DFT results

Compound & Space group & System & Functional & Remark & net spin moment [Bohr magnetons per atom] & experiment \\
\hline
LiCuVO4 & Imma & - & PBE+U & - & 0.14 & saturation moment per atom 0.1643 μB (single crystal, in a saturating field, along c, 1.3 K, pulsed-field magnetisation) \\
Ru$_{5}$CoSi$_{2}$Ge & Amm2 & - & revPBE & - & 0.20 & - \\
LaVO3 & R-3c & - & PBEsol+U & - & 0.40 & - \\
spinel CuV$_{2}$S$_{4}$ & - & - & r2SCAN & - & 0.43 & - \\
VTiNbO$_{6}$ & Cm & +1.5% biaxial strain in the (001) plane & r2SCAN & - & 0.22 & - \\
AgNi & P4/mmm & -2.4% uniaxial strain along [001] & PBEsol & - & 0.15 & - \\
Co$_{4}$Al$_{3}$Fe & Im$\bar{3}$m & - & LDA & - & 0.62 & - \\
LaMn$_{2}$Li$_{3}$ & P6/mmm & +2.4% uniaxial strain along [1-100], other dimensions held & PBEsol & - & 0.00 & - \\
CuZn$_{4}$O$_{5}$ & I$\bar{4}$m2 & - & LAK & - & 0.10 & - \\
Li$_{2}$MnCoAs$_{2}$ & P$\bar{4}$m2 & +2.4% biaxial strain in the (001) plane, other dimensions held & PBE & doubtful & 0.26 & - \\
thallium pyrovanadate (Tl$_{4}$V$_{2}$O$_{7}$) & P$\bar{3}$m1 & - & PBE+U & - & 0.00 & - \\
CoNiGeSi & Pmm2 & -2.25% uniaxial strain along [100], other dimensions held & PBEsol & - & 0.10 & - \\
rhombohedral chromium(III) selenide & - & +2.4% biaxial strain in the (0001) plane, other dimensions held & r2SCAN & - & 1.20 & - \\
MnFe$_{2}$Si & Fm$\bar{3}$m & +1% uniaxial strain along [111] & PBEsol & - & 0.75 & unstrained MnFe2Si (Fm-3m): saturation moment per atom 0.4625 μB (2 K, spontaneous magnetization) \\
Cs$_{2}$MoNaF$_{6}$ & Fm$\bar{3}$m & -1.2% biaxial strain in the (111) plane & PBE & - & 0.30 & - \\
InVTe$_{3}$ & P3m1 & +1% biaxial strain in the (0001) plane & LDA & - & 0.40 & - \\
Ru$_{3}$Co & Pmm2 & - & LDA & - & 0.00 & - \\
K$_{4}$CoSb$_{2}$ & C222$_{1}$ & - & PBE & - & 0.00 & - \\
MnCoNi$_{6}$ & P4/mmm & -1% uniaxial strain along [001] & PBE & - & 1.13 & - \\
CrTiN$_{2}$ & P4/mmm & +2.4% uniaxial strain along [001] & PBEsol & - & 0.60 & - \\
Ca2MoFeSi2 & P-4m2 & at 3 GPa & PBEsol & - & 0.38 & - \\
CrN & I4/mmm & -2.4% biaxial strain in the (001) plane & PW91 & - & 0.00 & - \\
Mo4MnFeB4 & P4/m & - & PBEsol & - & 0.39 & - \\
CrVS$_{4}$ & P$\bar{6}$m2 & +0.75% biaxial strain in the (0001) plane & rev-vdW-DF2 & - & 0.10 & - \\